We ran TPSS on AgAu₄In (space group P6̄m2) (remark: doubtful: it includes the strain energy of another functional's geometry) and found that its formation energy is -0.05 eV per atom.
We ran PBEsol on SiGe (space group R-3m) (+3% uniaxial strain along [11-20]) and found that its lowest optical phonon at the zone centre (negative if imaginary) is 78.00 cm⁻¹.
When Sr2MnSi2O7 (space group P-421m) is calculated with r2SCAN, the largest spin moment on one atom is 4.500 μB.
We ran PET-OMat-S (machine-learned potential) on B20 MnSi (space group P2₁3) (ε_biax = +0.5% in the (001) plane) and found that its volume is 11.6 Å³ per atom. When unstrained MnSi (P213) is measured, the volume is 11.84 Å³/atom (diffraction).
When Si is calculated with WC, the calculated band gap is 0.48 eV. In the lab, it shows a band gap of 1.1 eV (diamond cubic).
We ran SCAN on Ga4P2AsSb (space group P-42m) (remark: doubtful: it includes the strain energy of another functional's geometry) and found that its formation energy is -0.31 eV per atom.
We ran PET-OMat-S (machine-learned potential) on α-GeTe (space group R3m) (-0.8% biaxial strain in the (11-20) plane) and found that its volume is 28.0 Å³ per atom. Experiment gives unstrained GeTe (Fm-3m) a volume of 26.81 Å³/atom (diffraction).
We ran PBE on ZrVC₂ (space group R3̄m) (uniaxial strain ∥ [112̄0]: -3.6%, transverse dimensions constant) and found that its density of states within about 0.2 eV of the Fermi level is 0.432 states/eV per atom, its mean Fermi velocity is 4.076 10⁵ m/s, its energy relative to the unstrained cell is 22.90 meV/atom and its uniaxial stress, positive in tension is -19.15 GPa.
We ran PBEsol on TaNbAsP (space group Imm2) (+1% biaxial strain in the (100) plane) and found that its volume is 16.6 Å³ per atom.
We ran PBEsol on GaAl₅N₆ (space group R3) and found that its formation energy is -1.37 eV per atom.
We ran PBEsol on La₂WO₆ (space group I4̄2m) (ε_biax = -1% in the (001) plane) and found that its energy relative to the unstrained cell is 1.392 meV/atom and its mean in-plane stress, positive in tension is -1.177 GPa.
When CuPt-ordered In₀.₅Ga₀.₅As is calculated with PET-OMAD-S (machine-learned potential), the shear modulus (Hill average) is 28.93 GPa, the Young's modulus (Hill average) is 74.29 GPa, the energy relative to the P3m1 structure is -3.32 meV/atom, the Poisson's ratio (Hill average) is 0.284, the Vickers hardness (empirical estimate) is 4.368 GPa and the longitudinal speed of sound in a polycrystal is 4.199 km/s.
When NiZn₅O₆ (space group P3m1) (ε_biax = +1% in the (0001) plane) is calculated with PBEsol, the lattice constant a is 3.258 Å, the lattice constant c is 15.41 Å, the density is 5.647 g/cm³, the mean distance to the nearest neighbour is 1.967 Å, the shortest distance from Zn to its first shell of neighbours is 1.973 Å and the longest distance from Zn to its first shell of neighbours is 2.000 Å.
When Co2AgAl (space group P-6m2) is calculated with SevenNet-0 (machine-learned potential), the shear modulus (Hill average) is 44.68 GPa, the Young's modulus (Hill average) is 118.9 GPa, the elastic constant C11 is 200.2 GPa, the elastic constant C12 is 135.5 GPa, the elastic constant C13 is 58.49 GPa and the elastic constant C33 is 173.8 GPa.
When NaCuO₂ (space group Cmcm) is calculated with PBEsol, the formation energy is -1.03 eV per atom.
We ran PET-OMat-S (machine-learned potential) on Si6CSn5 (space group Cm) and found that its volume is 22.3 Å³ per atom.
When PtPdSn₂ (space group P3̄m1) is calculated with r2SCAN (remark: doubtful: it includes the strain energy of another functional's geometry), the formation energy is -0.58 eV per atom.
We ran revPBE on PbFe₂TiO₆ (space group R3) (remark: doubtful: it includes the strain energy of another functional's geometry) and found that its formation energy is -1.51 eV per atom.
When 2H-WSSe (ε_biax = -2% in the (0001) plane) is calculated with optB88-vdW, the volume is 19.1 Å³ per atom.
When D022 TaAl3 (space group I4/mmm) is calculated with AM05, the density of states within about 0.2 eV of the Fermi level is 0.159 states/eV per atom and the mean Fermi velocity is 3.519 10⁵ m/s.
We ran WC on Mg2HgZnO4 (space group P4mm) (remark: doubtful) and found that its density of states within about 0.2 eV of the Fermi level is 0.045 states/eV per atom.
We ran PBE on VTaMoC₃ (space group P3m1) (remark: doubtful: it includes the strain energy of another functional's geometry) and found that its formation energy is -0.33 eV per atom.
We ran PBE+U on Li₃CoAs₂O₈ (space group P2₁/c) and found that its volume is 11.1 Å³ per atom.
When ordered Sc₀.₇₅Al₀.₂₅N (space group R3̄m) (ε_[112̄0] = -1.5%, uniaxial) is calculated with PET-OMat-S (machine-learned potential), the energy relative to the unstrained cell is 2.670 meV/atom and the uniaxial stress, positive in tension is -5.364 GPa.
When In₆WO₁₂ (space group R3̄) is calculated with PBEsol, the mean electron effective mass is 0.25 electron masses.
When KCaZrNbO₆ (space group F4̄3m) is calculated with MACE-MPA-0 (machine-learned potential), the volume is 13.9 Å³ per atom.
When ordered In₀.₂₅Ga₀.₇₅Se₀.₇₅S₀.₂₅ (space group P3m1) (under 1 GPa) is calculated with PET-OMat-S+D3(BJ) (machine-learned potential), the lowest optical phonon at the zone centre (negative if imaginary) is 25.10 cm⁻¹.
We ran PBE on Ni4AgCuSn2 (space group R-3m) (+0.8% biaxial strain in the (0001) plane) and found that its volume is 14.3 Å³ per atom.
We ran SCAN on SbVSe4 (space group P-6m2) (spins alternating (10-10) planes) and found that its net magnetic moment is 0.00 μB per atom.
When InAlS₃ (space group Cm) is calculated with SevenNet-l3i5+D3(BJ) (machine-learned potential), the lowest optical phonon at the zone centre (negative if imaginary) is 48.45 cm⁻¹.
We ran LDA on CuAl₂ (space group P3̄m1) (constrained to the NiAl₂ lattice) and found that its density of states within about 0.2 eV of the Fermi level is 0.226 states/eV per atom.
When MnCoS (space group F4̄3m) is calculated with RPBE, the net magnetic moment is 1.33 μB per atom.